* In2Ti2O7 (space group Fd-3m): r2SCANh enthalpy of formation -2.57 eV atom⁻¹
* monoclinic CH2ClF (space group P2_1): rev-vdW-DF2 enthalpy of formation -0.64 eV atom⁻¹
* Pb (space group Fm-3m): DFT-r2SCAN enthalpy of formation 0.00 eV atom⁻¹
* monoclinic SnZnSbP (space group Cc): DFT-r2SCAN enthalpy of formation -0.17 eV atom⁻¹
* tetragonal Al2CuSe4 (space group I-42m): r2SCAN+rVV10 enthalpy of formation -0.74 eV atom⁻¹
* bowieite (Rh2S3), spin polarisation off: DFT-r2SCAN enthalpy of formation -0.63 eV atom⁻¹; vs measured: Rh2S3 (Pbcn): formation enthalpy -260 kJ/mol, or -0.54 eV/atom (298 K, thermochemical tables)
* Ca4CoNi2C5 (space group C2/m): r2SCAN+rVV10 enthalpy of formation -0.23 eV atom⁻¹
* tetragonal TiZr2O6 (space group P4_2/mnm): DFT-r2SCAN enthalpy of formation -3.55 eV atom⁻¹
* chalcopyrite CuBSe2: HSEsol enthalpy of formation -0.27 eV atom⁻¹
* orthorhombic RuZr3O (space group Cmcm): DFT-r2SCAN enthalpy of formation -1.43 eV atom⁻¹
* rhombohedral AlSmH6 (space group R-3m): HSE06+D3 enthalpy of formation -0.39 eV atom⁻¹
* InAsTe3 (space group C2/m): DFT-HSE06 enthalpy of formation -0.12 eV atom⁻¹